DFT results

Compound	Space group	Case	Functional	Remark	Result	measured
tetragonal GePbS4	I-4	-	DFT-PBEsol	-	conduction-band effective mass 0.27 m_e	-
La6Cu3Ni	Amm2	-	DFT-PBEsol	-	average volume per atom 24.8 A^3/atom	-
orthorhombic intermetallic Sc2Ni2Pb	Immm	-	r2SCAN+rVV10	-	average volume per atom 17.4 A^3/atom	-
alpha-PbO2-type SnO2	Pbcn	+2.4% biaxial strain in the (001) plane, other dimensions held	LDA (VWN)	-	calculated direct band gap 0.809 eV	SnO2 (Pbcn): band gap 3.74 eV (film, optical transmission)
NbVMo2	Imm2	-	DFT (LDA)	-	near-Fermi-level density of states (DOS, window half-width ≈ 0.2 eV) 0.678 states/eV per atom; Fermi-surface average of v_F 5.434 10⁵ m/s	-
trigonal intermetallic RuCo2Ag	P3m1	at 3 GPa	PBEsol+SOC	-	magnetic moment 0.74 μB per atom	-
rhombohedral Cd8S6SeTe	R3m	+1% uniaxial strain along [0001]	DFT-r2SCAN	-	lowest Γ-point phonon frequency excluding acoustic modes (imaginary reported as negative) 17.15 1/cm	-
cubic intermetallic IrRu7	Fm-3m	on the lattice of IrPt7	r2SCAN+SOC	-	near-Fermi-level density of states (DOS, window half-width ≈ 0.2 eV) 1.137 states/eV per atom	-
tetragonal Ga2S2Te	I4_1md	+1.5% uniaxial strain along [100]	WC	-	elastic strain energy 0.789 meV per atom; uniaxial stress (tension positive) 0.762 GPa	-
tetragonal intermetallic Ti3RhZn2	P4mm	-	DFT-PBEsol	-	c33 162.3 GPa; c44 109.2 GPa; Drude ħω_p (rms average over x, y and z) 2.774 eV; in-plane Drude plasma frequency 3.256 eV; c-axis unscreened plasma energy 1.371 eV; ρ × λ (directional average) 17.04 10⁻¹⁶ Ω m²	-
monoclinic AcLaTl2S4 (actinium lanthanum thallium sulfide)	P2/m	-	DFT-PBEsol	-	direction-averaged hole mass m_h (harmonic mean) 0.376 m_e; shear modulus (VRH average) 21.65 GPa; Hill Young's modulus E_H 55.82 GPa; max. Γ phonon freq. (computed cell) 246.2 1/cm; Hill-averaged Poisson ratio 0.289; longitudinal wave velocity of the polycrystalline aggregate 3.362 km/s	-
tetragonal Sr2CuO2F2	I4/mmm	-	optB86b-vdW+U	-	average volume per atom 14.1 A^3/atom	-
monoclinic CsRbLi2HfSe4	P2	-	PET-MAD-S 1.6 (machine-learned potential)	-	Debye temperature (elastic) 162.4 K	-
L12-ordered Fe3Pt	-	+2.4% biaxial strain in the (110) plane, other dimensions held	MEAM (force field)	-	elastic strain energy 19.16 meV per atom; mean in-plane stress (negative in compression) 9.521 GPa	-
monoclinic Ga6Se5S	Cm	-	r2SCAN+D3(BJ)	-	mean interatomic distance between sulfur and its 3 nearest neighbouring atoms 2.347 Å; mean interatomic distance between selenium and its 3 nearest neighbouring atoms 2.455 Å	-
monoclinic NaLiH2S2	C2	-	DFT-HSE06	-	conduction-band effective mass 0.45 m_e	-
Mg2CdSc6Ga3	Cmmm	-	DFT (LDA)	doubtful: it includes the strain energy of another functional's geometry	ΔH_f -0.42 eV atom⁻¹	-
InAlBi2	R3m	-	PET-MAD-S 1.6 (machine-learned potential)	-	lowest Γ-point phonon frequency excluding acoustic modes (imaginary reported as negative) 27.69 1/cm	-
SrLaAu2P2	P-3m1	-2.4% uniaxial strain along [11-20]	r2SCAN+rVV10+SOC	-	average volume per atom 22.2 A^3/atom	-
cubic intermetallic ZrPdCu4	F-43m	-	PET-OMat-S (machine-learned potential)	-	ΔH_f -0.31 eV atom⁻¹	-
orthorhombic Ti2WMoS2Se6	Pmm2	-2% biaxial strain in the (010) plane	HISS+SOC	-	calculated band gap 0.00 eV	-
Ti6InGa	P-6m2	-	r2SCAN+SOC	-	average volume per atom 17.1 A^3/atom	-
tetragonal ordered Rb0.5K1.5Po	P-4m2	-	PBEsol+SOC	doubtful: it includes the strain energy of another functional's geometry	ΔH_f -0.79 eV atom⁻¹	-
GaAl4BN6	Cm	-	DFT-r2SCAN	-	average N-site bond length (first coordination sphere) 1.840 Å	-